At the HLE16 level, cubic caesium potassium antimonide shows a computed lowest direct bandgap of 1.758 eV. In experiments on it, the band gap is 1.0 eV (cubic, p-type photocathode).

According to HSE06, Sn2Ge3SeTe4 in R3m (-1.6% biaxial strain in the (11-20) plane) has a computed lowest direct bandgap of 0.628 eV.

At the PBEsol0 level, orthorhombic Al2GaP2As in Imm2, #44 shows a computed lowest direct bandgap of 2.998 eV.

According to HSE06, rhombohedral stannic selenide (SnSe2) in R-3m, #166 (on the lattice of ZrSe2) has a computed lowest direct bandgap of 1.232 eV. When unstrained SnSe2 (CdI2 type (C6), P-3m1) is measured, the smallest direct gap is 1.62 eV (direct transition, optical absorption).

According to LDA, CaMg3Se4 in Cm (at 3 GPa) has a computed lowest direct bandgap of 1.833 eV.

At the LDA level, orthorhombic AlGaBAs3 in Imm2, #44 shows a computed lowest direct bandgap of 0.660 eV.

At the PBEsol level, monoclinic BiAuSr2O6 in C2/m, #12 shows a computed lowest direct bandgap of 1.582 eV.

According to HSE06, In2Al5P3As4 in R3m (-4.5% uniaxial strain along [0001]) has a computed lowest direct bandgap of 2.050 eV.

At the LDA level, monoclinic In2SrBa2AsP3 in Cm, #8 shows a computed lowest direct bandgap of 0.276 eV.

According to HSE12s, trigonal Ti2SnBa3O9 in P-3m1, #164 has a computed lowest direct bandgap of 4.511 eV.

At the HSE06 level, Ga7Sb5As2 in R3m (at 4 GPa) shows a computed lowest direct bandgap of 0.338 eV.

At the v2-sregTM level, tetragonal Pb2CsF5 in I4/mmm, #139 (+1.6% uniaxial strain along [100], other dimensions held) shows a computed lowest direct bandgap of 3.735 eV.

At the HSE06 level, Li2BaI4 in C2/m (remark: doubtful: two programs disagree under PBEsol) shows a computed lowest direct bandgap of 5.051 eV.

According to rVV10, cyclohexasulfur (elemental sulfur) (at 2 GPa) has a computed lowest direct bandgap of 1.715 eV.

At the mBJ level, stannite Cu2HgSiTe4 in I-42m shows a computed lowest direct bandgap of 0.521 eV.

At the mBEEF level, rhombohedral AlCdAsSe in R3m, #160 shows a computed lowest direct bandgap of 1.752 eV.

At the PBEsol0 level, monoclinic SnPb2MgTe4 in P2/m, #10 shows a computed lowest direct bandgap of 1.209 eV.

According to HSE06, orthorhombic Sr2OIBr in Ima2, #46 (-1.5% biaxial strain in the (100) plane) has a computed lowest direct bandgap of 4.797 eV, a strain-induced change in total energy of 1.727 meV/atom and a mean in-plane stress σ∥ (positive = tensile) of -0.622 GPa.

At the HISS level, rhombohedral ZnMgSSe in R3m, #160 (at 0.5 GPa) shows a computed lowest direct bandgap of 3.209 eV.

According to HSE06, anosovite-type tritantalum pentanitride (+0.75% biaxial strain in the (010) plane) has a computed lowest direct bandgap of 2.426 eV.

According to HSE06, monoclinic RbKI2O6 in Pm, #6 has a computed lowest direct bandgap of 3.963 eV.

According to HSE06, orthorhombic Al2In3P2As3 in Imm2, #44 (+1.5% shear strain between [100] and [001]) has a computed lowest direct bandgap of 1.462 eV, a strain-induced change in total energy of 0.841 meV/atom and a tangential stress of 0.718 GPa.

At the DD-RSH-CAM level, rock-salt potassium fluoride (+0.8% biaxial strain in the (111) plane) shows a computed lowest direct bandgap of 12.44 eV. As measured, unstrained KF (Fm-3m) has a band gap of 11.0 eV.

At the GW (G0W0 from HSE06) level, ZrSe2 in R-3m shows a computed lowest direct bandgap of 2.196 eV. As measured, ZrSe2 (P-3m1) has a smallest direct gap of 1.61 eV.

At the r2SCAN level, rhombohedral Cd3Mg2S4Se in R3m, #160 (+1.5% biaxial strain in the (10-10) plane) shows a computed lowest direct bandgap of 1.508 eV.

According to r2SCANh, monoclinic AlInAu2S2Se2 in C2, #5 (-1% biaxial strain in the (010) plane) has a computed lowest direct bandgap of 2.828 eV.

According to TPSS, Na2Se5 in C2/m (on the lattice of Na2Te5) has a computed lowest direct bandgap of 0.830 eV.

At the HLE16 level, SbSAt in P21/m shows a computed lowest direct bandgap of 1.817 eV.

At the MS0 level, Ga2BP3 in Cmc21 (-1.5% uniaxial strain along [010]) shows a computed lowest direct bandgap of 2.109 eV.

At the HSE06 level, orthorhombic AuLaSe2 in Pnnm, #58 (-4.5% biaxial strain in the (010) plane) shows a computed lowest direct bandgap of 2.159 eV, a strain-induced change in total energy of 14.32 meV/atom and a mean in-plane stress σ∥ (positive = tensile) of -1.818 GPa.

According to r2SCAN, InMoO4F in C2/m (-3% uniaxial strain along [001]) has a computed lowest direct bandgap of 4.523 eV.

At the HSE06 level, trigonal LaCsSe2 in P-3m1, #164 (on the lattice of CsYSe2) shows a computed lowest direct bandgap of 3.034 eV.